Simulation summary

| Compound | Symmetry | Functional | Volume [Å³ per atom] | lab value |
|---|---|---|---|---|
| monoclinic platinum germanide Pt5Ge | C2/m, monoclinic | r2SCAN | 15.4 | - |
| orthorhombic Co5Ru3 intermetallic | Cmmm, orthorhombic | r2SCAN | 12.2 | - |
| orthorhombic indium chloride InCl2 | Pnna, orthorhombic | r2SCANh | 31.8 | - |
| monoclinic CdCu2SSnTe3 | Cm, monoclinic | r2SCAN | 27.8 | - |
| orthorhombic Ta6Mo5Ir intermetallic | Immm, orthorhombic | r2SCAN | 16.5 | - |
| Ti2Ta3Mo4 | I4/mmm | r2SCAN | 16.6 | - |
| orthorhombic Ho2Co3Ga5 intermetallic | Ibam, orthorhombic | r2SCAN | 16.0 | - |
| rhombohedral molybdenum oxide Mo2O3 | R-3c, rhombohedral | r2SCAN+rVV10 | 10.4 | - |
| orthorhombic gadolinium gallium oxide Gd3GaO | Pnma, orthorhombic | r2SCAN | 21.9 | - |
| Ti3GeO8 | Cmmm | r2SCANh | 10.0 | - |
| orthorhombic TaIr intermetallic | Pmma, orthorhombic | r2SCAN | 15.8 | volume = 15.47 Å³/atom (diffraction) |
| orthorhombic cobalt beryllium boride Co3Be2B | Cmcm, orthorhombic | r2SCAN | 8.5 | - |